crystal & space group & system & theory & volume [Å³/atom] & observed \\
\hline
AlB3P4 & #160 & - & PET-OMat-S (machine-learned potential) & 14 & - \\
scheelite-type NaO4I & #88 & biaxially strained by -0.5% in the (001) plane & GGA-PBEsol & 14 & unstrained NaO4I (I41/a): volume = 14.18 Å³/atom (diffraction) \\
TiAl5TaFe2 & #8 & - & PET-OMat-S (machine-learned potential) & 15 & - \\
InAl3N3P & Cm & - & r²SCAN & 15 & - \\
ordered Ga0.25Al0.75P0.5Sb0.5 & #38 & -1% [001] uniaxial strain & r²SCAN & 24 & - \\
tetragonal AgGaS2 & - & biaxially strained by -0.8% in the (100) plane & GGA-PBEsol & 21 & unstrained AgGaS2 (I-42d): volume = 21.30 Å³/atom (diffraction) \\
CuInSi2O6 & #146 & - & MACE-MPA-0 (machine-learned potential) & 10 & - \\
CaCuO2 & #65 & +0.5% [001] uniaxial strain & SevenNet-l3i5 (machine-learned potential) & 12 & - \\
HfVS3Te & #156 & biaxially strained by +1.5% in the (0001) plane & rev-vdW-DF2 & 22 & - \\
CsRb2Ag3As2 & R-3m & -4.5% biaxial strain in the (0001) plane & PET-MAD-S 1.6 (machine-learned potential) & 29 & - \\
SrIrNi & Imma & +1.6% uniaxial strain along [100] & PET-OMat-S (machine-learned potential) & 18 & - \\
In2Al4As3Sb3 & #156 & - & vdW-DF2 & 31 & - \\